CuGaAl4Se8 (space group P-42m); DFT (r2SCAN); electron Frohlich coupling 0.519; electron polaron binding 19 meV; electron polaron mass 0.32 m_e; hole Frohlich coupling 1.42; hole polaron binding 50 meV; hole polaron mass 2.4 m_e
Sc4C2SbSe (space group P-6m2); PBEsol+SOC; plasma energy 3.2 eV; root mean square Fermi speed 0.54 ×10⁶ m/s; states of both spins at Fermi level 0.23 per eV per atom; electron phonon coupling lambda 0.35; transport electron phonon coupling 0.77; phonon energy below which half of the transport coupling lies 6.1 meV
CsNdS2 (space group P6_3/mmc), calculated at 600 K; r2SCAN+rVV10; frequency below which heat is carried in 100 nm grains (50%) 55 cm-1; frequency below which heat is carried in 100 nm grains (90%) 116 cm-1
Na2Ga2GeS6 (space group Fdd2); DFT (r2SCAN); volume 23.7 Å³/atom; vs experiment: volume 23.31 Å³/atom (293 K, diffraction)